First-principles data

Cd$_{2}$SeTe (space group P$\bar{4}$m2, #115)
functional: r2SCAN meta-GGA
lattice constant a: 4.497 Å
lattice constant c: 6.327 Å

Hf$_{2}$PbC (space group P6$_{3}$/mmc, #194), Si-for-C substitution (Si$_{C}$), 1 out of 8
functional: r2SCAN meta-GGA
lattice constant a: 3.417 Å
lattice constant c: 14.61 Å
mean distance from the doped site to its 6 nearest neighbours: 2.482 Å
change in volume per atom: 3.029 %

Ca$_{2}$BiAs (space group P4/mmm, #123), Pb-for-Bi substitution (Pb$_{Bi}$), 1 out of 8
functional: r2SCAN meta-GGA
lattice constant a: 3.577 Å
lattice constant c: 8.453 Å
mean distance from the doped site to its 12 nearest neighbours: 3.532 Å
change in volume per atom: -0.174 %

Ca$_{6}$NiSb$_{2}$ (space group P$\bar{6}$2m, #189)
functional: r2SCAN meta-GGA
lattice constant a: 8.298 Å
lattice constant c: 4.472 Å
density: 3.379 g/cm³
mean distance to the nearest neighbour: 3.172 Å
shortest distance between two atoms: 3.010 Å

NaTaOCl4 (space group C2/m)
functional: HSE06+D3
lattice constant a: 12.99 Å
lattice constant b: 3.839 Å
lattice constant c: 6.903 Å
density: 3.675 g/cm³
mean distance to the nearest neighbour: 2.322 Å
β of the conventional cell: 108.3 °

CdIn7P4As3Sb (space group P1), close pair
functional: r2SCAN meta-GGA
lattice constant a: 8.486 Å
lattice constant b: 8.540 Å
lattice constant c: 14.34 Å
shortest distance between the two Cd atoms: 4.063 Å

TaSi$_{7}$C$_{8}$ (space group Cm, #8)
functional: r2SCAN meta-GGA
lattice constant a: 21.20 Å
lattice constant b: 3.113 Å
lattice constant c: 5.434 Å

petedunnite (CaZnSi$_{2}$O$_{6}$), Sb-for-Si substitution (Sb$_{Si}$), 1 out of 8
functional: HSE06 hybrid DFT
lattice constant a: 10.33 Å
lattice constant b: 9.047 Å
lattice constant c: 5.412 Å
mean distance from the doped site to its 4 nearest neighbours: 2.017 Å
change in volume per atom: 6.016 %

Sn3Ge2Si7 (space group Pm)
functional: r2SCAN meta-GGA
lattice constant a: 7.071 Å
lattice constant b: 4.064 Å
lattice constant c: 9.926 Å

TbOCl (space group P4/nmm)
functional: DFT (PBEsol)
lattice constant a: 3.876 Å
lattice constant c: 6.607 Å
density: 7.038 g/cm³
mean distance to the nearest neighbour: 2.503 Å
shortest distance between two atoms: 2.244 Å
experiment: a = 3.928, c = 6.656 Å (293 K, powder X-ray diffraction)

KAuSe (space group Cmcm, #63)
functional: HSE06 hybrid DFT
lattice constant a: 6.577 Å
lattice constant b: 8.129 Å
lattice constant c: 7.087 Å
density: 5.522 g/cm³
mean distance to the nearest neighbour: 2.734 Å
shortest distance between two atoms: 2.432 Å
experiment: a = 6.494, b = 8.107, c = 6.672 Å (diffraction, on the paper's own axes)

K$_{2}$MnGeF$_{6}$ (space group R$\bar{3}$, #148)
functional: DFT (PBEsol)
lattice constant a: 6.052 Å
lattice constant c: 14.56 Å
density: 3.450 g/cm³
mean distance to the nearest neighbour: 2.224 Å
shortest distance between two atoms: 2.093 Å

Sr$_{2}$Hf$_{3}$S$_{8}$ (space group C2/m, #12)
functional: HSE06 hybrid DFT
lattice constant a: 14.32 Å
lattice constant b: 7.584 Å
lattice constant c: 6.479 Å

HfTaSi, thin (001)-oriented layer, roughly 7 angstroms thick, using the ordered phase's crystallographic axes
functional: DFT (PBEsol)
lattice constant a: 3.799 Å
mean distance to the nearest neighbour: 2.704 Å
height between the outermost atoms: 4.700 Å

InAl4P3Sb2 (space group Cm), Sn substituting for Sb (site 2 of 2), 1 in 6
functional: r2SCAN meta-GGA
lattice constant a: 13.60 Å
lattice constant b: 4.066 Å
lattice constant c: 10.18 Å
mean distance from the doped site to its 4 nearest neighbours: 2.666 Å
change in volume per atom: 0.019 %

AsP (space group P2$_{1}$/m, #11)
functional: r²SCAN+D3(BJ)
lattice constant a: 4.506 Å
lattice constant b: 3.418 Å
lattice constant c: 5.941 Å
density: 3.843 g/cm³
mean distance to the nearest neighbour: 2.321 Å
β of the conventional cell: 90.62 °